Simulation summary

hexagonal CsSnSb [P6$_3$mc], temperature: 600, bands: hse06, carriers: holes, doping: 19
functional: AMSET without the carriers' screening of phonons (r2SCAN's bands fitted to HSE06's, with spin-orbit coupling)
Seebeck coefficient with 10¹⁹ holes per cm³ at 600 K by AMSET: 238 μV/K

tetragonal CsIn$_3$Sb$_2$Te$_2$ [I$\bar{4}$m2], temperature: 300
functional: Boltzmann equation in r2SCAN+rVV10
mean lattice thermal conductivity in r2SCAN with dispersion forces at 300 K: 1.65 W/(m K)
lattice thermal conductivity in its worst direction at 300 K by the Boltzmann equation in r2SCAN: 0.76 W/(m K)
ratio of the best direction's lattice thermal conductivity to the worst's at 300 K by the Boltzmann equation in r2SCAN: 2.76
mean width of the phonons, as a share of their frequency, at 300 K by the Boltzmann equation in r2SCAN: 1.60 %
share of the lattice thermal conductivity that is tunnelling between modes at 300 K by the Boltzmann equation in r2SCAN: 5.00 %

Fe3Ni [R-3m], (41-50) surface
functional: r2SCAN meta-GGA
surface energy: 2.65 J/m²

orthorhombic GdFeNi$_2$Cu$_2$ [Cmmm]
functional: DFT (PBEsol)
phonon-limited resistivity at 300 K along the best direction: 10.37 μΩ cm
mean spin polarisation of a current that phonons alone scatter: -59 %
size of the mean spin polarisation of a current that phonons alone scatter: 59 %
largest spin polarisation along any direction of a current that phonons alone scatter: 80 %

trigonal Cs$_3$Sc(PO$_4$)$_2$ [P$\bar{3}$m1]
functional: r2SCAN meta-GGA
electronic permittivity: 3.02
lowest optical vibration at Γ: 57 cm⁻¹
highest vibration at Γ, with the longitudinal shift: 1104 cm⁻¹

La3Cu3As4 [I-43d]
functional: a learned potential, Reuss's bound at 300 K, on a structure that the potential relaxed and DFT didn't
Reuss bulk modulus at 300 K by a learned potential: 85.7 GPa

orthorhombic SrSe$_3$ [Aea2]
functional: HSE06 hybrid DFT
calculated least direct gap: 1.08 eV

orthorhombic Cd$_2$SbI [Pna2$_1$]
functional: r2SCAN+rVV10
net moment: 0.00 μB per atom

hexagonal BiTa$_3$S$_6$ [P6$_3$22]
functional: HSE06 hybrid DFT
calculated least direct gap: 0.20 eV
density: 7.65 g/cm³

cubic ZnAl$_2$O$_4$ [Fd$\bar{3}$m], temperature: 300
functional: Boltzmann equation in PET-MAD, on a structure that the potential relaxed and DFT didn't
mean lattice thermal conductivity at 300 K by the Boltzmann equation in a learned potential: 25.77 W/(m K)
lattice thermal conductivity in its best direction at 300 K by the Boltzmann equation in a learned potential: 25.77 W/(m K)
lattice thermal conductivity in its worst direction at 300 K by the Boltzmann equation in a learned potential: 25.77 W/(m K)
ratio of the best direction's lattice thermal conductivity to the worst's at 300 K by the Boltzmann equation in a learned potential: 1.00
mean lattice thermal conductivity with one isotope of each element at 300 K by the Boltzmann equation in a learned potential: 26.54 W/(m K)
mean width of the phonons, as a share of their frequency, at 300 K by the Boltzmann equation in a learned potential: 0.85 %
measured: thermal conductivity 27.3 W/(m K) (ceramic, 97.0% dense, xenon flash)

hexagonal Ta$_5$Nb$_2$(11$\bar{2}$1) [P6/mmm]
functional: r2SCAN meta-GGA
surface energy: 2.43 J/m²

cubic Ca$_3$PbTe$_4$(100) [Pm$\bar{3}$m]
functional: r2SCAN+rVV10
surface energy: 0.43 J/m²

zinc-blende GaP [F-43m], carriers: holes
functional: a model fitted to full electron-phonon transport (PBEsol, on bands fitted to HSE06's, with spin-orbit coupling)
best power factor with holes, as a mean over directions, by a model fitted to full matrix elements: 25 μW/(cm K²)

AlAsO4 [I41md], compare: structure
functional: DFT-LDA
volume in LDA: 8.80 Å³ per atom
formation energy in LDA: -2.343 eV per atom
measured: AlAsO4 (P3121): volume 13.68 Å³/atom (diffraction), formation enthalpy -1431.1 kJ/mol (298.15 K)

tetragonal ZnBe$_3$Se$_4$ [P$\bar{4}$m2], temperature: 300
functional: r2SCAN+rVV10
lattice thermal conductivity along c at 300 K by the Boltzmann equation in r2SCAN: 17.08 W/(m K)

spinel Mg$_2$GeO$_4$, temperature: 300
functional: r2SCAN meta-GGA
lattice thermal conductivity along c at 300 K by the Boltzmann equation in r2SCAN: 34.28 W/(m K)

monoclinic CdZnP$_4$ [Pc], carriers: holes, per-atom: 0.1
functional: r2SCAN meta-GGA
superconducting temperature with 0.1 holes per atom in r2SCAN: 15.0 K
superconducting temperature by anisotropic theory with 0.1 holes per atom in r2SCAN: 16.6 K
electron-phonon coupling λ with 0.1 holes per atom in r2SCAN: 1.09
logarithmic mean energy of the phonons that couple with 0.1 holes per atom in r2SCAN: 16.2 meV

fluorite-type CuAl$_2$
functional: r2SCAN meta-GGA
bulk modulus: 108 GPa
measured: CuAl2 (I4/mcm): bulk modulus 117 GPa (powder, equation of state fit)

VO2F [Cc]
functional: r2SCAN+U
remark: without LO-TO splitting
top optical phonon: 1046 cm⁻¹

tetragonal CsZr$_4$O$_4$(AsO$_4$)$_3$(001) [P$\bar{4}$2m]
functional: r2SCAN meta-GGA
surface energy: 0.59 J/m²

full-Heusler ScPd$_2$Sn
functional: r2SCAN meta-GGA
phonon-limited resistivity at 300 K along the best direction in r2SCAN: 47.46 μΩ cm
ratio of the highest to the lowest resistivity by direction in r2SCAN: 1.00
phonon-limited resistivity at 77 K by Ziman's formula in r2SCAN: 10.73 μΩ cm
rise of the phonon-limited resistivity with temperature at 300 K in r2SCAN: 0.340 % per K
Drude lifetime of the electrons at 300 K in r2SCAN: 5.0 fs
plasma energy in r2SCAN: 4.53 eV

monoclinic SiO$_2$ [Pm]
functional: r2SCAN meta-GGA
electronic permittivity: 2.14
lowest optical vibration at Γ: 31 cm⁻¹
highest vibration at Γ, with the longitudinal shift: 1273 cm⁻¹
mean frequency of the polar vibrations: 549 cm⁻¹
measured: SiO2 (α-quartz, P3121): electronic permittivity 2.4

FeAsS [P21/c]
functional: r2SCAN+rVV10
volume: 14.1 Å³ per atom
measured: volume 14.62 Å³/atom (diffraction)

Ca4Sc3N5 [Immm]
functional: r2SCAN meta-GGA
volume: 16.7 Å³ per atom

tetragonal NdPt$_2$B$_2$C [I4/mmm]
functional: r2SCAN with the coupling to phonons
Sommerfeld coefficient γ in r2SCAN: 9.80 mJ/(mol K²)

orthorhombic CaGeN$_2$(101) [P2$_1$2$_1$2$_1$]
functional: r2SCAN+U
surface energy: 1.61 J/m²

hexagonal ScHfCAs [P6$_3$mc]
functional: r2SCAN+rVV10
bulk modulus: 150 GPa

Na3SnBi2 [Cmcm]
functional: r2SCAN+rVV10, for the best-conducting or the mean polarisation
energy of the lowest plasmon for the best-conducting or the mean polarisation: 3.58 eV

monoclinic ScMoO$_2$ [C2/c]
functional: r2SCAN+U
volume: 14.0 Å³ per atom

hexagonal CsMgH$_3$ [P6$_3$/mmc]
functional: r2SCAN meta-GGA
energy of formation: -0.33 eV per atom

cubic perovskite BaMoO$_3$ [Pm$\bar{3}$m]
functional: r2SCAN+rVV10
density: 7.07 g/cm³
energy above competing phases: -45 meV/atom
cohesive energy: 6.07 eV/atom
states at Fermi level: 0.31 per eV per atom
measured: density 7.079 g/cm³ (perovskite type, X-ray cell volume)

orthorhombic Sn$_3$TeSe$_2$ [Pnma], temperature: 300
functional: Boltzmann equation in PET-MAD, on a structure that the potential relaxed and DFT didn't
mean lattice thermal conductivity at 300 K by the Boltzmann equation in a learned potential: 1.27 W/(m K)
lattice thermal conductivity in its best direction at 300 K by the Boltzmann equation in a learned potential: 2.59 W/(m K)
mean lattice thermal conductivity with one isotope of each element at 300 K by the Boltzmann equation in a learned potential: 1.29 W/(m K)
mean width of the phonons, as a share of their frequency, at 300 K by the Boltzmann equation in a learned potential: 1.90 %
share of the lattice thermal conductivity that is tunnelling between modes at 300 K by the Boltzmann equation in a learned potential: 11.65 %
share of the heat-carrying phonons' scattering that is by four-phonon collisions at 300 K by the Boltzmann equation in a learned potential: 12.5 %